Computed values

According to N12, In3Ga3As4Sb2 in P3m1 has a volume per atom of 27 Å^3/atom.

At the optB86b-vdW level, PdPbS4 in C2/m shows a volume per atom of 21 Å^3/atom.

At the PET-OMat-S (machine-learned potential) level, Heusler MnFe2Si (+0.8% biaxial strain in the (110) plane) shows a volume per atom of 11 Å^3/atom. As measured, unstrained MnFe2Si (Fm-3m) has a volume of 10.92 Å³/atom (diffraction).

At the DFT-HSE06 level, BaSnF6 in Fm-3m (+0.8% biaxial strain in the (001) plane) shows a volume per atom of 24 Å^3/atom.